Calculated properties

formula; space group; system; functional; remark; result; experiment
Au5Ag6In3; P3m1; -1.5% biaxial strain in the (0001) plane; DFT-PBEsol; -; volume 17.7 Å³ per atom; -
CsRbCd2F6; Fm-3m; -1% uniaxial strain along [111]; mBJ; doubtful; hole mass (harmonic mean over directions) 1.232 m_e; -
InGaAsBi; Pmm2; +2.4% biaxial strain in the (100) plane; DFT-PBE; -; "lattice constant a 4.309 Å; lattice constant b 4.581 Å; lattice constant c 6.536 Å; density 6.029 g/cm³; mean distance to the nearest neighbour 2.676 Å; shortest distance from As to its first shell of neighbours 2.579 Å"; -
NaBiF6; R-3, rhombohedral; -; DFT (LDA); doubtful: it relaxed to a cell whose proportions differ from the given one's by over 8%; formation energy -2.40 eV per atom; -
zincblende GaN; F-43m, cubic; (110) plane strained biaxially by +3%; GW (G0W0@PBEsol); -; theoretical smallest direct gap 2.287 eV; unstrained GaN (zincblende, F-43m): band gap = 3.3 eV (0 K, direct)
CdScInO4; R3m; -1.5% uniaxial strain along [0001]; RPBE; doubtful; hole mass (harmonic mean over directions) 2.533 m_e; -
Mg4InNbO8; I-4, tetragonal; -; DFT (LDA); doubtful: it includes the strain energy of another functional's geometry; formation energy -2.64 eV per atom; -
AgCuS; Cmcm, orthorhombic; under biaxial strain of -3.6% in the (010) plane, other dimensions fixed; DFT-HSE06; doubtful: the step to a band edge, which was taken from another method's bands, may not hold here; theoretical band gap 0.76 eV; unstrained AgCuS (room-temperature orthorhombic (beta), Cmc21): band gap = 1.25 eV (powder, 300 K, diffuse reflectance)